Simulation summary

At the r2SCAN+D4 level, C15 HfZn2 [Fd-3m, #227] shows a longitudinal sound speed of 4.63 km s⁻¹, a speed of sound (shear) of 2.71 km s⁻¹ and a θ_Debye of 355 K. In the lab, HfZn2 (Fd-3m) shows a Debye temperature of 289 K (cubic Laves, MgCu2 type, calorimetric, low-temperature heat capacity). According to r2SCAN meta-GGA, cadmium tin diphosphide chalcopyrite has a longitudinal sound speed of 4.74 km s⁻¹, a speed of sound (shear) of 2.57 km s⁻¹ and a θ_Debye of 287 K. Experiment gives it a Debye temperature of 264 K (chalcopyrite). At the r2SCAN+rVV10 level, BaMn2P2 [I4/mmm] shows a longitudinal sound speed of 4.71 km s⁻¹, a speed of sound (shear) of 2.80 km s⁻¹ and a θ_Debye of 333 K. As measured, it has a Debye temperature of 348 K (ThCr2Si2-type tetragonal, single crystal, calorimetric, low-temperature heat capacity). According to vdW-DF2, rock-salt silver(I) bromide [Fm-3m, #225] has a longitudinal sound speed of 2.85 km s⁻¹, a speed of sound (shear) of 1.24 km s⁻¹ and a θ_Debye of 138 K. When it is measured, the longitudinal speed of sound is 3.06 km/s (low temperature, LA phonon velocity near zone centre) and the Debye temperature is 150 K. At the AM05 level, B1 calcia shows a longitudinal sound speed of 7.94 km s⁻¹, a speed of sound (shear) of 4.79 km s⁻¹ and a θ_Debye of 660 K. In the lab, it shows a longitudinal speed of sound of 8.118 km/s (rock salt, 298 K, Hill average of single-crystal constants, ultrasonic pulse), a transverse speed of sound of 4.932 km/s (rock salt, 298 K, Hill average of single-crystal constants, ultrasonic pulse) and a Debye temperature of 674.9 K (rock salt, 298 K, from elastic constants, Hill average, pulse ultrasonics). According to rVV10, monoclinic Cu2GeS3 [Cc] has a longitudinal sound speed of 5.15 km s⁻¹, a speed of sound (shear) of 2.71 km s⁻¹ and a θ_Debye of 333 K. In experiments on Cu2GeS3 (Cc), the longitudinal speed of sound is 5.66 km/s (298 K, ultrasonic) and the Debye temperature is 254 K (300 K). According to rVV10, m-gallium(II) telluride has a longitudinal sound speed of 2.96 km s⁻¹, a speed of sound (shear) of 1.68 km s⁻¹ and a θ_Debye of 169 K. Experiment gives GaTe (C2/m) a Debye temperature of 158 K (monoclinic). According to r2SCAN meta-GGA, beta-gallium monosulfide has a longitudinal sound speed of 3.60 km s⁻¹, a speed of sound (shear) of 2.15 km s⁻¹ and a θ_Debye of 197 K. As measured, GaS (P63/mmc) has a Debye temperature of 215 K (hexagonal). At the MS2 level, rock-salt silver(I) chloride [Fm-3m, #225] shows a longitudinal sound speed of 3.23 km s⁻¹, a speed of sound (shear) of 1.13 km s⁻¹ and a θ_Debye of 135 K. As measured, it has a longitudinal speed of sound of 3.114 km/s (rock salt, 295 K, Hill average of single-crystal elastic constants, ultrasonic pulse), a transverse speed of sound of 1.206 km/s (rock salt, 300 K, Hill average of single-crystal constants, ultrasonic pulse) and a Debye temperature of 183 K (298 K, calorimetric, room temperature fit). At the DFT (PBE) level, rock-salt SmS [Fm-3m] (4f electrons in the valence) shows a longitudinal sound speed of 4.23 km s⁻¹, a speed of sound (shear) of 2.59 km s⁻¹ and a θ_Debye of 288 K. Experiment gives it a longitudinal speed of sound of 4171 m/s (NaCl type, polycrystal), a transverse speed of sound of 2533 m/s (NaCl type, polycrystal) and a Debye temperature of 268 K (NaCl structure, from elastic constants). At the vdW-DF-cx level, alpha-titanium silicocarbide shows a longitudinal sound speed of 9.24 km s⁻¹, a speed of sound (shear) of 5.67 km s⁻¹ and a θ_Debye of 817 K. In the lab, it shows a longitudinal speed of sound of 9100 m/s (312 MAX phase), a transverse speed of sound of 5.61 km/s (polycrystal) and a Debye temperature of 608 K (312 MAX phase, diffraction). At the r2SCAN+D3 level, CsCl-type TiFe shows a longitudinal sound speed of 7.37 km s⁻¹, a speed of sound (shear) of 4.19 km s⁻¹ and a θ_Debye of 593 K. Experimentally, TiFe (Pm-3m) has a Debye temperature of 529 K (CsCl type, Mossbauer lattice temperature from 78-295 K slope, bare Fe atom mass assumed, 57Fe Mossbauer recoil-free fraction). According to PBE+D3, CdSiP2 (cadmium silicon diphosphide) [I-42d, #122] has a longitudinal sound speed of 5.79 km s⁻¹, a speed of sound (shear) of 3.13 km s⁻¹ and a θ_Debye of 374 K. When it is measured, the Debye temperature is 282 K (chalcopyrite). At the RPBE level, corundum-type titanium sesquioxide shows a longitudinal sound speed of 8.34 km s⁻¹, a speed of sound (shear) of 4.36 km s⁻¹ and a θ_Debye of 657 K. In the lab, it shows a longitudinal speed of sound of 8.523 km/s (α-Al2O3 type, 300 K, Hill average of single-crystal constants, ultrasonic pulse), a transverse speed of sound of 4.529 km/s (α-Al2O3 type, 300 K, Hill average of single-crystal constants, ultrasonic pulse) and a Debye temperature of 674 K (corundum, calorimetric). At the optB86b-vdW level, orthorhombic iron disilicide shows a longitudinal sound speed of 8.44 km s⁻¹, a speed of sound (shear) of 5.09 km s⁻¹ and a θ_Debye of 723 K. Experiment gives it a Debye temperature of 613 K (calorimetric). At the revPBE+D3 level, filled skutterudite CaFe4Sb12 shows a longitudinal sound speed of 4.65 km s⁻¹, a speed of sound (shear) of 2.63 km s⁻¹ and a θ_Debye of 309 K.